{"compound": "ordered Sc0.5In0.5N", "space_group": "R-3m", "method": "DFT-PBEsol", "E_f [eV atom⁻¹]": -0.9}
{"compound": "O5SnW", "space_group": "Pmm2", "method": "DFT-PBEsol", "E_f [eV atom⁻¹]": -1.8}
{"compound": "ordered PbHf0.5Ti0.5O3", "space_group": "Amm2", "method": "DFT-PBE", "E_f [eV atom⁻¹]": -2.4}
{"compound": "Te4WZr", "space_group": "Pc", "method": "DFT (r2SCAN)", "E_f [eV atom⁻¹]": -0.2}
{"compound": "LaRu3Si2", "space_group": "P6/mmm", "method": "PBE+rVV10L", "E_f [eV atom⁻¹]": -0.6}
{"compound": "CrMo4N8Zr3", "space_group": "P3m1", "method": "DFT-PBEsol", "remark": "doubtful", "E_f [eV atom⁻¹]": -0.9}
{"compound": "NiPtRuSi6", "space_group": "P3m1", "method": "PET-OMat-S (machine-learned potential)", "E_f [eV atom⁻¹]": -0.4}
{"compound": "B8FeW", "space_group": "C2/m", "method": "PET-OMat-S (machine-learned potential)", "E_f [eV atom⁻¹]": -0.1}
{"compound": "BrPRuZr", "space_group": "Pmm2", "method": "DFT-PBE", "E_f [eV atom⁻¹]": -0.7}
{"compound": "CdO4SnZn2", "space_group": "Imm2", "method": "MACE-MPA-0+D3(BJ) (machine-learned potential)", "E_f [eV atom⁻¹]": -1.2}
{"compound": "Hg6SeTe6Zn", "space_group": "R3m", "method": "PET-OMAD-S (machine-learned potential)", "E_f [eV atom⁻¹]": -0.2}
{"compound": "Pt3Al", "space_group": "P4/mbm", "method": "DFT (r2SCAN)", "remark": "doubtful: it includes the strain energy of another functional's geometry", "E_f [eV atom⁻¹]": -0.7, "experiment": "formation enthalpy -280 kJ/mol (quoted from the de Boer 1988 and Pretorius 1991 compilations)"}
{"compound": "CO8Si2Sn", "space_group": "P-4m2", "method": "DFT (LDA)", "E_f [eV atom⁻¹]": -1.9}
{"compound": "As7Ga5In2", "space_group": "Cm", "system": "Cm-type order, 38% pairs of dissimilar atoms", "method": "DFT-PBE", "E_f [eV atom⁻¹]": -0.3}
{"compound": "ZrW3Si4", "space_group": "Pmm2", "method": "PET-OMat-S (machine-learned potential)", "remark": "doubtful: it relaxed to a cell whose proportions differ from the given one's by over 8%", "E_f [eV atom⁻¹]": -0.1}
{"compound": "Ba3HfO9Ti2", "space_group": "Amm2", "method": "MACE-MPA-0+D3(BJ) (machine-learned potential)", "E_f [eV atom⁻¹]": -3.4}